{"compound": "InCrO3", "space_group": "No. 33", "method": "r2SCAN+rVV10", "remark": "doubtful: it includes the strain energy of another functional's geometry", "formation energy [eV/atom]": -2.2}
{"compound": "Co2P", "space_group": "No. 225", "method": "LDA", "formation energy [eV/atom]": -0.7, "observed": "Co2P (Pnma): formation enthalpy -196 kJ/mol (298 K)"}
{"compound": "AlB5As6", "space_group": "No. 187", "method": "LDA", "remark": "doubtful: it includes the strain energy of another functional's geometry", "formation energy [eV/atom]": 0.6}
{"compound": "TiZr2S4Se2", "system": "freestanding sheet", "method": "GGA-PBE", "formation energy [eV/atom]": -1.4}
{"compound": "SrCaHf2O6", "space_group": "P4/mmm", "method": "SevenNet-l3i5 (machine-learned potential)", "formation energy [eV/atom]": -3.3}
{"compound": "InGa4P5", "space_group": "Imm2", "method": "r²SCAN", "remark": "doubtful: it includes the strain energy of another functional's geometry", "formation energy [eV/atom]": -0.5}
{"compound": "InFePBr", "space_group": "No. 99", "method": "LDA", "remark": "doubtful: it includes the strain energy of another functional's geometry", "formation energy [eV/atom]": -0.1}
{"compound": "CuSbS2", "space_group": "No. 38", "method": "GGA-PBE", "remark": "doubtful: it includes the strain energy of another functional's geometry", "formation energy [eV/atom]": 0.0, "observed": "CuSbS2 (Pnma): formation enthalpy -127 kJ/mol (at 298 K, by electromotive force measurements)"}
{"compound": "RbVF6", "space_group": "No. 132", "method": "PBE+U", "formation energy [eV/atom]": -3.0}
{"compound": "SnAl2", "space_group": "Immm", "method": "GGA-PBE", "formation energy [eV/atom]": 0.2}
{"compound": "In2Al2P3As", "space_group": "No. 25", "method": "GGA-PBE", "remark": "doubtful: it includes the strain energy of another functional's geometry", "formation energy [eV/atom]": -0.4}
{"compound": "Hg2ZnSeTe2", "space_group": "No. 119", "method": "GGA-PBE", "formation energy [eV/atom]": -0.3}
{"compound": "InTe", "space_group": "No. 194", "method": "PBE+D3(BJ)", "formation energy [eV/atom]": -0.3, "observed": "InTe (I4/mcm): formation enthalpy -17.2 kcal/mol (298 K)"}
{"compound": "RhCuAl2", "space_group": "P4mm", "method": "GGA-PBEsol", "formation energy [eV/atom]": -0.5}
{"compound": "delafossite AuAlO2", "space_group": "No. 166", "method": "LDA", "formation energy [eV/atom]": -2.2}
{"compound": "ZrMoN2", "space_group": "No. 156", "method": "GGA-PBEsol", "formation energy [eV/atom]": -1.0}